DFT results

* C1 N1 Ta1 Zr1 (P4/mmm): GGA-PBE lowest zone-center optical phonon frequency (negative if imaginary) 173.9 cm^-1
* Cd3SeTe2 (I-4m2), -1.6% biaxial strain in the (001) plane: GGA-PBEsol strain perpendicular to the (001) plane 2.237 %
* Bi1 Sb1 Te3, atomically thin sheet, in-plane ε_xx = ε_yy = +4.5%: LDA strain-induced change in total energy 27.92 meV per atom, mean in-plane stress (σ_xx + σ_yy)/2 (negative in compression) 2.916 N/m
* SrAuAs (P63/mmc), -3% biaxial strain in the (10-10) plane: PET-OMat-S (machine-learned potential) atomic volume 24.5 A^3/atom
* γ-zirconium monohydride (P4₂/mmc), pressurized to 12 GPa: LDA calculated band gap 0.00 eV
* MgZnGe2O6 (R3), +1.2% uniaxial strain along [11-20]: GGA-PBEsol c-axis length 13.80 Å, calculated density 5.543 g/cm^3, average nearest-neighbor distance ⟨d_NN⟩ 1.905 Å, d_min(Zn–first shell) 1.988 Å, d_max from Zn to its first coordination shell 1.999 Å, mean transverse strain ε_trans -0.338 %
* Ga1 In1 S2 (P6̄m2), (0001) biaxial strain, ε = +3%: PBE0@PBE calculated band gap 1.91 eV
* Fe2 Ni1 Ru1 (P4/mmm): GGA-PBEsol density of states within about 0.2 eV of the Fermi energy 1.201 states/eV per atom, avg. Fermi velocity v_F 2.298 10⁵ m/s, near-E_F spin polarization -11.18 %, maximum site-projected spin moment 2.233 Bohr magnetons
* Li2Ag (P6/mmm): GGA-PBE elastic tensor component C13 14.56 GPa, elastic tensor component C33 103.8 GPa, elastic tensor component C44 7.54 GPa, Poisson's ratio (Hill) 0.324, polycrystalline longitudinal elastic wave velocity v_l 3.524 km s⁻¹, polycrystalline transverse sound velocity 1.797 km s⁻¹
* Sc2 Si3 V3 (Amm2): GGA-PBE ΔE_f -0.61 eV/atom
* In2CrF4 (I4/mmm): r²SCAN atomic volume 17.5 A^3/atom
* double perovskite Sr2NiTeO6 (C2/m), on the lattice of Sr2ZnTeO6: GGA-PBEsol net magnetization 0.20 μB/atom
* S1 Se1 Ti2 (P6̄m2): GGA-PBE ΔE_f -1.28 eV/atom
* Al1 N3 Sc2 (R3), lattice parameters set to Ga₂AlN₃ values: GGA-PBE average nearest-neighbor distance ⟨d_NN⟩ 1.897 Å, Sc-site bond length averaged over the 4 nearest neighbours 2.001 Å
* Mg1 O3 Zn2 (P3m1): vdW-DF-C09 harmonic average of the effective mass of holes over crystal directions 0.814 m0
* Al5 In3 N8 (Cm): GGA-PBE harmonic average of the effective mass of holes over crystal directions 0.621 m0
* Al3 As1 Bi1 Sb1 (P3m1): LDA (remark: without LO-TO splitting) highest phonon wavenumber at q = 0 (without LO–TO splitting) 356 cm^-1
* CdTeMoO6, sheet, -3% uniaxial strain in its plane, at right angles to a shortest lattice vector: PBE0@PBE calculated band gap 5.32 eV
* Al2 Fe1 La3 O9 (Cmmm): rev-vdW-DF2 (remark: doubtful: it includes the strain energy of another functional's geometry) ΔE_f -3.25 eV/atom
* C1 Hf1 N2 V2 (P3m1): GGA-PBE atomic volume 9.9 A^3/atom
* wurtzite cuprous iodide (P6₃mc): HSEsol calculated E_g^dir 2.499 eV; vs experiment: CuI (F-43m): band gap = 3.12 eV
* Mo7 Ti1 (P2/m), sheared by +1.8% between the [100] and [010] axes: AM05 density of states within about 0.2 eV of the Fermi energy 0.530 states/eV per atom, strain-induced change in total energy 2.077 meV per atom, stress in shear 2.348 GPa
* InGaScAlO6 (R3), -1.5% uniaxial strain along [0001]: LDA calculated band gap 2.77 eV
* Hf1 Si4 Ta3 (Pm): GGA-PBEsol density of states within about 0.2 eV of the Fermi energy 0.480 states/eV per atom